Simulation summary

| formula | space group | case | lab value | functional | remark | theoretical band gap E_g [eV] |
|---|---|---|---|---|---|---|
| Pb4Mn | Fmmm | - | - | DFT (r2SCAN) | not the ground state | 0.00 |
| PbTa5Ge6 | Cmmm | - | - | hybrid DFT (HSE06) | - | 0.00 |
| LaYIr2Zn | Pmmn | at 6 GPa | - | DFT (PBEsol) | - | 0.00 |
| Ti2HfSe6 | C2/m | - | - | v2-sregTM | - | 0.00 |
| GaZnSr6 | Cmmm | - | - | HSEsol | - | 0.00 |
| HgCs2Se2 | C2/m | - | HgCs2Se2 (Pbam): optical gap = 3.0 eV (at an unstated temperature, by diffuse reflectance, on a powder) | GW (G₀W₀@HSE06) | - | 3.55 |
| CuAgNiCo | Pmm2 | +0.5% uniaxial strain along [001] | - | PBEsol+DMFT | - | 0.00 |
| Al2AgCuS2Te2 | C2 | P1 order with 50% unlike pairs | - | hybrid DFT (HSE06) | - | 1.95 |
| AlCu3Ag4 | I4/mmm | - | - | LDA (VWN) | - | 0.00 |
| C3H3N7O3 | P-1 | +0.8% biaxial strain in the (100) plane | - | HSE06+D3 | - | 4.44 |
| Al2Fe6O | Fm-3m | spins parallel | - | hybrid DFT (HSE06) | - | 0.00 |
| CH8AsN3O4 | P21/c | at 8 GPa | - | HSE06+D3 | - | 5.68 |